Q: What does r2SCAN meta-GGA give for Ba3Se (space group R-3m)?
A: The average volume per atom is 53.9 Å³/atom.

Q: What does MN12-SX give for BaFe2C2 (space group I4/mmm) (+3% biaxial strain in the (001) plane, other dimensions held)?
A: The theoretical band gap is 0.00 eV.

Task: estimate the r2SCAN+rVV10 result for SnInNi (space group Ima2, #46).
Answer: ΔH_f -0.14 eV/atom

Q: What does r2SCAN meta-GGA give for hexagonal zinc telluride (space group P6_3mc, #186) (ε_biax = +1.2% in the (0001) plane)?
A: The average volume per atom is 29.1 Å³/atom.
When unstrained ZnTe (P63mc) is measured, the volume is 27.59 Å³/atom (diffraction).

Task: estimate the TM result for InTlRb2O4 (space group P2/m, #10) (ε_biax = +2% in the (010) plane).
Answer: average volume per atom 16.6 Å³/atom

Task: estimate the r2SCAN meta-GGA result for In4As2NP (space group Cm) (+2% uniaxial strain along [001]).
Answer: a 15.09 Å, length of lattice vector b 4.057 Å, unit cell dimension c 7.207 Å, mass density 5.583 g/cm3, nearest-neighbor distance averaged over all atoms 2.398 Å and minimum distance from As to its nearest neighbors 2.566 Å

Q: What does PBE0-1/3 give for Zn2STe (space group P3m1, #156) (+3% uniaxial deformation along [11-20])?
A: The theoretical min. direct gap is 2.413 eV, the elastic strain energy is 4.856 meV/atom and the uniaxial stress (tension positive) is 2.112 GPa.

Q: What does HSE06 hybrid DFT give for PtLa2Se (space group R-3m, #166)?
A: The lowest q = 0 optical phonon frequency ν_opt (minus sign if imaginary) is 66.96 cm-1.

Task: estimate the HSE06 hybrid DFT result for CuRbSe (space group P6_3/mmc, #194) (constrained to the KCuSe lattice).
Answer: nearest-neighbor distance averaged over all atoms 2.762 Å and mean Rb-site bond distance (CN = 12) 3.434 Å

Q: What does r2SCAN meta-GGA give for Li2K2SeTe (space group P4mm, #99) (+1.2% uniaxial deformation along [110])?
A: The elastic strain energy is 0.504 meV/atom and the uniaxial stress (tension positive) is 0.487 GPa.

Task: estimate the r2SCAN meta-GGA result for rhombohedral TaBiBa2O6 (ε_biax = -2% in the (10-10) plane).
Answer: average volume per atom 15.4 Å³/atom

Task: estimate the HSE06+BSE result for BeAg2I4 (space group I-42m).
Answer: index of refraction n at a wavelength of 589 nm accounting for electron-hole attraction 2.287

Task: estimate the AK13 result for MnCdSe2 (space group Pmm2, #25) (remark: not the ground state).
Answer: net magnetic moment μ 1.25 μ_B/atom

Task: estimate the DFT-LDA result for WC-type molybdenum mononitride.
Answer: average volume per atom 9.7 Å³/atom
When MoN (P63mc) is measured, the volume is 10.01 Å³/atom (diffraction).

Q: What does r2SCAN+D3(BJ) give for HfSn2GeP4 (space group Cm, #8)?
A: The theoretical band gap is 0.63 eV.

Task: estimate the DFT (PBEsol) result for Tl3YAc2Te6 (space group C2/m, #12) (ε_biax = -1% in the (010) plane).
Answer: elastic strain energy 1.413 meV/atom and half-trace of the in-plane stress tensor (compression negative) -0.629 GPa

Q: What does HSE06 hybrid DFT give for AlYLi2O4 (space group I-42m, #121) (constrained to the Li2LaAlO4 lattice)?
A: The theoretical min. direct gap is 6.319 eV.

Q: What does r2SCAN+SOC give for BiFe2SbO8 (space group Immm, #71) (+2.4% uniaxial deformation along [100])?
A: The maximum site-projected spin moment is 4.121 μB and the max. abs. orbital moment on a single atom is 0.014 μB.

Q: What does SevenNet-0 (machine-learned potential) give for La2PtCuC (space group P4/mmm)?
A: The G_VRH is 14.50 GPa, the Young's modulus (Voigt–Reuss–Hill average) is 40.60 GPa, the elastic tensor component C11 is 81.89 GPa, the elastic tensor component C12 is 41.41 GPa, the elastic tensor component C13 is 50.98 GPa and the elastic tensor component C33 is 220.6 GPa.

Task: estimate the r2SCAN meta-GGA result for AlLiCs2Cl6 (space group Fm-3m, #225) (remark: without LO-TO splitting).
Answer: maximum zone-center phonon frequency (no LO-TO splitting) 329 cm-1

Q: What does DFT-LDA give for Sc2GeTe4 (space group R-3m)?
A: The theoretical band gap is 0.00 eV.

Q: What does DFT (PBEsol) give for lanthanum arsenate (space group I4_1/amd, #141)?
A: The ω_max(Γ) of the simulation cell is 830.9 cm-1.

Task: estimate the PET-MAD-S 1.6 (machine-learned potential) result for B3AlP2As2 (space group R3m, #160).
Answer: elastic tensor component C44 76.44 GPa, isotropic Poisson ratio (VRH) 0.209, Vickers hardness (empirical model) 12.65 GPa, longitudinal wave velocity of the polycrystalline aggregate 7.667 km/s, transverse sound velocity v_t of the polycrystalline aggregate 4.652 km/s and θ_D from elastic constants 627.0 K

Q: What does GFN1-xTB (tight binding) give for hexagonal close-packed titanium (ε_biax = -2.4% in the (10-10) plane) (remark: without LO-TO splitting)?
A: The maximum zone-center phonon frequency (no LO-TO splitting) is 314 cm-1.